Au2AlGaS4 (I222) | rev-vdW-DF2 | mean atomic volume 21.6 A^3/atom
NbMoTi2O8 (C222), -1.5% biaxial strain in the (001) plane | r²SCAN | mean atomic volume 12.2 A^3/atom
Ba2PBr (R-3m) | PBEsol+D3(BJ) | c33 50.06 GPa | c44 28.15 GPa | Poisson's ratio (Voigt–Reuss–Hill average) 0.278 | polycrystalline longitudinal sound velocity 3.735 km s⁻¹ | polycrystalline transverse sound velocity 2.072 km s⁻¹ | Θ_D (elastic) 212.0 K
In3AlP4 (R-3m), at 6 GPa | AM05 (remark: doubtful: the k-mesh, or the interpolation on it, may be too coarse) | DOS within ~0.2 eV of E_F 0.441 states/eV per atom
Nb5Ta (P-62m) | PET-OMAD-S (machine-learned potential) | mean atomic volume 18.1 A^3/atom
Au2CO3 (P21/m) | sX-LDA | calculated band gap 1.44 eV
YbLa2O4I (P4/mmm) | r²SCAN | mean atomic volume 19.4 A^3/atom
Nb2VSe4Te2 (P3m1) | r2SCAN+rVV10 | calculated density 6.150 g/cm^3 | average nearest-neighbour interatomic distance 2.637 angstrom | length of lattice vector a 3.503 angstrom | c-axis lattice parameter 20.53 angstrom | average V-site bond length (6 nearest neighbors) 2.689 angstrom
ZnY2SnN4 (I-42m) | SevenNet-0 (machine-learned potential) (remark: without LO-TO splitting) | highest Γ-point phonon frequency 560 cm-1
Hf3GeO (Cmcm), +2.4% uniaxial strain along [100], other dimensions held | GGA-PBEsol | DOS within ~0.2 eV of E_F 0.351 states/eV per atom | strain energy E_s 7.039 meV per atom | applied uniaxial stress (σ > 0 for tension) 5.755 GPa
Ba4Al2Ge2AsP (Pm) | r²SCAN | formation energy -0.86 eV atom⁻¹
wurtz-stannite Cu2HgSiSe4 | r2SCANh | calculated min. direct gap 0.928 eV | median optical transition energy 4.776 eV
VPd2 (Immm), +1% biaxial strain in the (010) plane | MEAM (force field) | strain energy E_s 1.375 meV per atom | half-trace of the in-plane stress tensor (compression negative) 1.486 GPa
InGa2P2Sb (Imm2), +1.5% biaxial strain in the (010) plane | r²SCAN | strain energy E_s 4.634 meV per atom | half-trace of the in-plane stress tensor (compression negative) 2.049 GPa
Li2TeCl6 (P-31c) | r²SCAN (remark: doubtful: it includes the strain energy of another functional's geometry) | formation energy -1.31 eV atom⁻¹
Cd4ZnS4Se (R3m) | r²SCAN | mean atomic volume 24.9 A^3/atom
PtPd3Fe4 (I4/mmm), spins ferromagnetic | LDA | DOS within ~0.4 eV of E_F 0.838 states/eV per atom | degree of spin polarisation around E_F -41.78 % | largest local spin magnetic moment μ_spin 2.810 μB
Ba2HfFeO6 (Fm-3m) | GGA-PBEsol | length of lattice vector a 7.958 angstrom | calculated density 7.974 g/cm^3 | average nearest-neighbour interatomic distance 2.107 angstrom
Sc2Ru6C (Fm-3m) | GGA-PBEsol | DOS within ~0.2 eV of E_F 1.411 states/eV per atom
La2CdZnAs2O2 (P-4m2) | HSE | formation energy -1.99 eV atom⁻¹
Fe4Pd4Ni (I4/mmm) | optB86b-vdW | net magnetization 1.46 μ_B/atom
bismuth trioxide (Bi2O3) (P31c), -2.4% biaxial strain in the (0001) plane | MACE-MPA-0 (machine-learned potential) | mean atomic volume 16.3 A^3/atom [experiment: unstrained Bi2O3 (P-421c): volume 16.91 Å³/atom (diffraction)]
V7Cu (I4/mmm) | GGA-PBEsol | mean atomic volume 12.8 A^3/atom
Y3Co3In (Cmcm) | PBEsol+DMFT | largest lasting magnetic moment of any d shell in the paramagnetic regime 0.347 μB | largest instantaneous d-shell magnetic moment 1.491 μB | mass enhancement m*/m 1.465